- Hf4GeC2As [P-6m2]: r2SCAN (remark: metallic, and in good metals electrons carry most of the heat) K/G 1.57, longitudinal speed of sound 5.22 km/s, shear wave velocity 3.06 km/s, average elastic wave velocity v_m 3.39 km/s, θ_Debye 402 K, minimum lattice thermal conductivity 1.0 W/(m·K)
- antifluorite lithium selenide: r2SCAN K/G 1.24, longitudinal speed of sound 5.05 km/s, shear wave velocity 3.15 km/s, average elastic wave velocity v_m 3.47 km/s, θ_Debye 395 K, minimum lattice thermal conductivity 0.92 W/(m·K)
- trigonal AuIrCa6 [P-31c]: r2SCAN (remark: metallic, and in good metals electrons carry most of the heat) K/G 2.12, longitudinal speed of sound 3.26 km/s, shear wave velocity 1.76 km/s, average elastic wave velocity v_m 1.96 km/s, θ_Debye 178 K, minimum lattice thermal conductivity 0.35 W/(m·K)
- tetragonal Pd6NbSc [P4/mmm]: r2SCAN (remark: metallic, and in good metals electrons carry most of the heat) K/G 2.09, longitudinal speed of sound 5.41 km/s, shear wave velocity 2.92 km/s, average elastic wave velocity v_m 3.26 km/s, θ_Debye 390 K, minimum lattice thermal conductivity 1.0 W/(m·K)
- β-copper(I) thiocyanate [P63mc]: r2SCAN K/G 3.22, longitudinal speed of sound 5.01 km/s, shear wave velocity 2.35 km/s, average elastic wave velocity v_m 2.64 km/s, θ_Debye 306 K, minimum lattice thermal conductivity 0.82 W/(m·K)
- Co3OF5 [P-1]: r²SCAN+U K/G 3.03, longitudinal speed of sound 6.12 km/s, shear wave velocity 2.93 km/s, average elastic wave velocity v_m 3.29 km/s, θ_Debye 437 K, minimum lattice thermal conductivity 1.3 W/(m·K)
- Ti2NbMn3 [P4/mmm]: r2SCAN (remark: metallic, and in good metals electrons carry most of the heat) K/G 1.76, longitudinal speed of sound 5.80 km/s, shear wave velocity 3.30 km/s, average elastic wave velocity v_m 3.66 km/s, θ_Debye 453 K, minimum lattice thermal conductivity 1.2 W/(m·K)
- tetragonal Bi4ZnY2 [P-4m2]: r²SCAN+rVV10 (remark: metallic, and in good metals electrons carry most of the heat) K/G 2.01, longitudinal speed of sound 3.32 km/s, shear wave velocity 1.81 km/s, average elastic wave velocity v_m 2.02 km/s, θ_Debye 198 K, minimum lattice thermal conductivity 0.42 W/(m·K)
- Hg2Os2O7 [Fd-3m]: r2SCAN K/G 2.22, longitudinal speed of sound 5.30 km/s, shear wave velocity 2.81 km/s, average elastic wave velocity v_m 3.14 km/s, θ_Debye 405 K, minimum lattice thermal conductivity 1.1 W/(m·K) [measured: Debye temperature = 270.2 K (cubic pyrochlore, calorimetric, heat capacity)]
- triclinic AlFeMn2O6 [P1]: r²SCAN+U K/G 2.43, longitudinal speed of sound 7.95 km/s, shear wave velocity 4.10 km/s, average elastic wave velocity v_m 4.59 km/s, θ_Debye 638 K, minimum lattice thermal conductivity 2.0 W/(m·K)
- LaNiIr2Al4 [R-3m]: r2SCAN (remark: metallic, and in good metals electrons carry most of the heat) K/G 1.86, longitudinal speed of sound 4.95 km/s, shear wave velocity 2.77 km/s, average elastic wave velocity v_m 3.08 km/s, θ_Debye 357 K, minimum lattice thermal conductivity 0.88 W/(m·K)
- Y2Sc4Si3O2 [I4/mmm]: r2SCAN (remark: metallic, and in good metals electrons carry most of the heat) K/G 1.51, longitudinal speed of sound 7.14 km/s, shear wave velocity 4.24 km/s, average elastic wave velocity v_m 4.69 km/s, θ_Debye 527 K, minimum lattice thermal conductivity 1.2 W/(m·K)